First-principles data

compound, symmetry, case, theory, remark, result, observed
As2Ga3Sb, "P3m1, No. 156", "neutral vacancy on the gallium sublattice (site 1 of 6), 48-atom cell, from the pure elements", DFT (PBEsol), -, defect formation enthalpy ΔHf 2.86 eV, -
As2Br2HfTi, "Pm, No. 6", "two-dimensional (2D) nanosheet, 1 layer", PBE+D3(BJ), -, E_form -0.78 eV/atom, -
Hg2SSe, "P3m1, No. 156", -, PET-MAD-S 1.6 (machine-learned potential), -, Hill shear modulus 14.20 GPa; Hill Young's modulus EH 38.91 GPa; elastic stiffness constant C11 68.67 GPa; elastic stiffness constant C12 42.44 GPa; elastic stiffness constant C13 35.99 GPa; elastic stiffness constant C33 82.88 GPa, -
CoAl4, I4/m, "(001) surface, 5.7 Å film", PET-OMat-S (machine-learned potential), -, surface formation energy 1.09 J m⁻², -
LiNOSi(100) surface, "Pca21, No. 29", 13.0 Å film, rev-vdW-DF2, -, ionisation energy 6.20 eV, -
Pb4S3Se, "R-3m, No. 166", "bromine at the sulfur position (site 2 of 2), 1 in 12", DFT (PBE), doubtful, substitution energy E_sub 0.11 eV, -
GeSb2Se4, "R3m, No. 160", "two-dimensional (2D) nanosheet, 1 layer", rev-vdW-DF2, -, cleavage energy Ecl 0.39 J m⁻², -
S4TeZn5, "I-4m2, No. 119", -, PET-OMat-S (machine-learned potential), -, V/N 21.9 Å³ per atom, -
Ni2GeSi, Pmc21, "(010) surface, 16.9 Å film", r2SCAN meta-GGA, doubtful: it includes the strain energy of another functional's geometry, surface formation energy 2.17 J m⁻², -
TiIrO4, Cmmm, "(010) surface, 13.1 Å film", DFT (PBE), -, surface formation energy 0.80 J m⁻², -
NbP3Ta2(010) surface, "Amm2, No. 38", 4.9 Å film, DFT (PBEsol), doubtful: the cell's symmetry or starting geometry may have kept it from a lower structure, ⟨dNN⟩ 2.491 Å; geometric slab thickness excluding atomic radii 3.915 Å; minimum interatomic distance 2.421 Å, -
CN2Ti2Zr(11-20) surface, "P3m1, No. 156", 4.6 Å film, PET-OMat-S (machine-learned potential), -, surface formation energy 2.85 J m⁻², -
NiSi4Ti(11-20) surface, "R-3m, No. 166", 7.3 Å film, DFT (PBE), -, "near-Fermi-level density of states (DOS, window half-width ≈ 0.2 eV) 0.478 states/eV per atom", -
cubic strontium disilicide(001) surface, -, 4.9 Å film, DFT (PBEsol), -, workfunction 3.39 eV, -
NaCl-type strontium telluride, -, "antimony at the tellurium position, 1 in 16", B3LYP, -, theoretical largest gap near EF 1.700 eV; theoretical energy of the lowest unoccupied state relative to the highest occupied state 0.835 eV; net spin magnetisation per cell 1 μB; largest on-site spin moment 0.269 μB, undoped SrTe (Fm-3m): smallest direct gap = 3.6 eV (optical spectroscopy)
SnGeO4, P-421m, "(001) surface, 6.1 Å film", MACE-MPA-0 (machine-learned potential), -, surface formation energy 0.90 J m⁻², -
YTaC2, R-3m, "Nb substituting for Ta, 1 in 7", PET-OMAD-S (machine-learned potential), -, substitution energy E_sub 0.31 eV, -
Co2Si2Zr(100) surface, "I4/mmm, No. 139", 7.4 Å film, DFT (PBEsol), -, "near-Fermi-level density of states (DOS, window half-width ≈ 0.2 eV) 0.999 states/eV per atom", -
awaruite (FeNi3), -, "(111) face, 6.0 Å film", DFT (PBEsol), -, surface formation energy 2.41 J m⁻², -
LiPd2Sn, -, "slab cut parallel to the (110) plane, about 9 Å thick, with Hf for the outermost Sn", DFT (PBE), -, workfunction 4.07 eV, -
Cd2MgO6Zn3, "Cm, No. 8", "neutral antisite cadmium on the zinc sublattice (site 1 of 3), 36-atom cell, from the pure elements", r²SCAN+rVV10, -, defect formation enthalpy ΔHf 1.12 eV, -
half-Heusler HfNiSn, F-43m, -, DFT (PBEsol), doubtful: it includes the strain energy of another functional's geometry, E_form -0.69 eV/atom, -
AlCu(100) surface, "C2/m, No. 12", 8.6 Å film, DFT (PBE), -, surface formation energy 0.81 J m⁻², -
molybdenum(111) surface, -, 8.1 Å film, BLYP, -, "near-Fermi-level density of states (DOS, window half-width ≈ 0.2 eV) 0.761 states/eV per atom", -
AsO4Sb, -, "nitrogen at the oxygen position (site 3 of 3) in a sheet, 1 in 16", r2SCAN meta-GGA, -, ionisation energy 6.91 eV, -
Al2AsSb, "Cm, No. 8", -, DFT-LDA, -, "near-Fermi-level density of states (DOS, window half-width ≈ 0.2 eV) 0.361 states/eV per atom", -
Fe2PtNi, Pmmm, "(110) surface, 8.5 Å film", DFT (PBEsol), -, workfunction 5.12 eV, -
K3O12RbTa4, "C2, No. 5", -, SevenNet-l3i5 (machine-learned potential), -, bulk modulus 68 GPa, -
WTiSe4, P-6m2, "neutral Se vacancy (next to 3 W), 24-atom cell", GFN1-xTB (tight binding), doubtful: it relaxed to a cell whose proportions differ from the given one's by over 8%, "near-Fermi-level density of states (DOS, window half-width ≈ 0.4 eV) 0.583 states/eV per atom", -
WVO4, Cmmm, "(010) surface, 10.3 Å film", WC, -, magnetic moment 0.37 Bohr magnetons per atom, -
Si3GeSn2, I-4m2, "(100) surface, 6.2 Å film, hydrogen-capped", DFT-LDA, -, electron affinity 3.60 eV, -
Fe4Ni, "I4/mmm, No. 139", -, DFT (PBE), -, V/N 11.7 Å³ per atom, -